Compound	Space group	System	Functional	Calculated band gap [eV]	experimental value
TiRuRhSn	F-43m, no. 216	-	DFT-LDA	0.00	-
ordered PbSe0.5Te0.5	Pmm2, no. 25	uniaxial [010] strain of +2.4%	hybrid DFT (HSE06)	0.82	unstrained PbSe0.5Te0.5 (alloy, Fm-3m): band gap 0.3 eV (300 K, optical gap)
ordered Si1.5Ge0.5C	Cm, no. 8	-	DFT (PBEsol)	0.00	-
SrMgC2O6	R-3	-	mBJ	7.45	-
CdBe3S3Se	Pmm2, no. 25	uniaxial [100] strain of -1.5%	hybrid DFT (HSE06)	3.51	-
Hf3SiC	Cmcm, no. 63	-	SCAN+rVV10	0.00	-
ordered Sn0.5Ge0.5O2	Cmmm, no. 65	+3% equibiaxial strain in (001), other strain components zero	evGW@r2SCAN	2.93	-
ordered Ta0.5Nb0.5Mo	C2/m, no. 12	-	hybrid DFT (HSE06)	0.00	-
Mg3Ru2Ag	P4/mmm	-	hybrid DFT (HSE06)	0.00	-
HIrS2	P3m1, no. 156	-	evGW0@r2SCAN	2.56	-
CdI2-type HfSe2	-	+1.2% shear, axes [1-100] and [11-20]	HSE06+D3(BJ)	1.10	unstrained HfSe2 (P-3m1): band gap 1.1 eV
ordered CdS0.5Te0.5	R3m, no. 160	-	TPSS	0.20	-
NiLuZn	P-62m, no. 189	-	AM05	0.00	-
YScIn2N4	P4/mmm	-	hybrid DFT (HSE06)	0.95	-
Cs2ZrBr5I	I4mm, no. 107	+1.6% (100) biaxial strain	hybrid DFT (HSE06)	3.41	-
Y2VPO8	I-4m2, no. 119	-	r2SCAN+D3(BJ)-ATM	3.43	-
Ga4N3P	P3m1, no. 156	-	MS1	0.00	-
BSe	P-3m1, no. 164	-	PBEsol+D3(BJ)	1.41	-
LaScCu2	P4/mmm, no. 123	fixed LaScZn2 cell	BEEF-vdW	0.00	-
CaScTeSe	R3m	on the lattice of CaYTeSe	HSE03	0.00	-
H2Pb2Se2BrCl	Cm	-	r2SCAN+rVV10	2.08	-
ordered Sn0.5Si0.5O2	Cmmm, no. 65	-	DD-r2SCANH	5.36	-
SnCd4S2Te3	R3m	-	hybrid DFT (HSE06)	1.04	-
cubic spinel ZnIn2O4	-	-	DD-r2SCANH	3.93	-
AlSb	P42/mnm, no. 136	-	DFT (r2SCAN)	1.10	AlSb (F-43m): band gap 1.6 eV
Zr4CN3	R-3m, no. 166	+1.5% shear, axes [0001] and [1-100]	SCAN+rVV10	0.00	-
ZrNbRuC	P63mc, no. 186	-	r2SCAN+SOC	0.00	-
B2Al2PAs3	Cm, no. 8	-	N12-SX	1.21	-
BaRu2Cd	R-3m, no. 166	-	hybrid DFT (HSE06)	0.00	-
YIn2GaN4	Pm, no. 6	-	QSGW	2.17	-
In3P2Sb	P3m1	on the lattice of In3P2As	B3PW91	0.53	-
Sc2S2Se	Immm	-	DFT (r2SCAN)	1.58	-